[PBEsol] Cs2InSbBr6 (Fm-3m): incompressibility = 19 GPa
[rigid-ion Morse (force field)] Mg2ZnO3 (Immm), -2% (010) biaxial strain: V/N = 9.1 Å3/atom
[PBE] Ge3Si3N8 (P-6), +1.2% (0001) biaxial strain (remark: doubtful): hole effective mass (harmonic mean over directions) = 2.745 m_0
[PBE] Sc3Y2N5 (I4/mmm): V/N = 12.9 Å3/atom
[WC] ZrTiO4 (I-4m2), +1.5% biaxial strain in the (001) plane: theoretical Eg (direct) = 2.463 eV [measured: unstrained ZrTiO4 (alloy, Pbcn): band gap = 3.65 eV (diffuse reflectance at room temperature)]
[PBEsol] TaNbMo2As4 (Pm), -3.6% biaxial strain parallel to (001), zero out-of-plane strain: theoretical bandgap energy = 0.00 eV
[PBEsol] tetragonal strontium stannate, ε_[001] = +0.75%, uniaxial: average transverse strain = -0.217 %
[r2SCAN] GaBSb2 (R3m), constrained to the InBSb2 lattice (remark: doubtful): mean density of states in a window of roughly ±0.2 eV centred on EF = 0.048 states/eV per atom
[r2SCAN+rVV10] ScAl2BN4 (Cm) (remark: doubtful): electron effective mass m* = 1.21 m_0
[PBE+D3] CdZnIn4O8 (F-43m), +2% (110) biaxial strain: theoretical Eg (direct) = 1.104 eV
[MACE-MPA-0 (machine-learned potential)] dimanganese arsenide (Mn2As) (P4/nmm), ε_[110] = +1.2%, uniaxial: V/N = 14.0 Å3/atom [measured: unstrained Mn2As (P4/nmm): volume = 14.86 Å³/atom (diffraction)]
[SevenNet-l3i5 (machine-learned potential)] AuNi3Sn4 (P2/m): V/N = 18.8 Å3/atom
[rSCAN] La2RuVO6 (P4/mmm) (remark: doubtful): magnetic moment = 0.10 μ_B/atom
[PBE] NbZrTiO6 (P3m1): V/N = 10.4 Å3/atom
[r2SCAN] Ag2CuSn (Pm), +2.4% biaxial strain parallel to (001), zero out-of-plane strain: mean density of states in a window of roughly ±0.2 eV centred on EF = 0.279 states/eV per atom, average in-plane stress (σxx + σyy)/2 (tensile > 0) = 4.314 GPa
[PBEsol] H2CdTiO4 (Pm): mean distance between the titanium site and the 6 closest atoms = 1.999 Å
[LDA] C5SiN8 (I-4): theoretical Eg (direct) = 3.129 eV
[LDA] Cr3Ir (Pm-3n) (remark: doubtful): mean density of states in a window of roughly ±0.2 eV centred on EF = 1.414 states/eV per atom
[PBEsol] yttrium orthoaluminate (YAlO3) (R-3c) (remark: doubtful: it includes the strain energy of another functional's geometry): enthalpy of formation = -3.47 eV atom⁻¹ [measured: YAlO3 (perovskite, Pnma): formation enthalpy = -1813.4 kJ/mol (298 K)]
[PBE] Y2ScAlO6 (P4/mmm): enthalpy of formation = -3.12 eV atom⁻¹
[GFN1-xTB (tight binding)] GeSi5N8 (I-4), +1.6% biaxial strain parallel to (001), zero out-of-plane strain: theoretical Eg (direct) = 3.478 eV
[PET-MAD-S 1.6 (machine-learned potential)] Ti5SnN6 (C2/m): V/N = 10.1 Å3/atom
[r2SCAN+rVV10] Ta5Nb5N12 (P321) (remark: doubtful: it includes the strain energy of another functional's geometry): enthalpy of formation = -1.37 eV atom⁻¹
[r2SCAN] Mg4MoN4 (P-43m) (remark: doubtful): maximum spin magnetic moment on a single atom = 1.545 μB
[PBE+D3(BJ)] SnHgSe2 (P-6m2), constrained to the PbHgSe2 lattice (remark: doubtful): mean density of states in a window of roughly ±0.2 eV centred on EF = 0.067 states/eV per atom
[PBEsol] cobalt distannide (CoSn2) (I4/mcm): V/N = 17.7 Å3/atom [measured: volume = 18.42 Å³/atom (diffraction)]
[r2SCANh] Rb2SrBaBr6 (P2_1/c): theoretical Eg (direct) = 5.673 eV
[MACE-MPA-0 (machine-learned potential)] GeBi2Te4, sheet: lowest zone-center optical phonon frequency (negative if imaginary) = 27.56 cm-1
[rev-vdW-DF2] FeTaSe4 (P-6m2): mean density of states in a window of roughly ±0.2 eV centred on EF = 0.709 states/eV per atom, electron spin polarization in an energy window around EF = -15.68 %, maximum spin magnetic moment on a single atom = 1.624 μB
[PBE] LaPd2Ge2 (I4/mmm): V/N = 19.8 Å3/atom
[LDA (VWN)+SOC] MoAs2 (I4/mmm): mean density of states in a window of roughly ±0.2 eV centred on EF = 0.677 states/eV per atom
[PBEsol] MnFePd6 (P4/mmm): enthalpy of formation = -0.14 eV atom⁻¹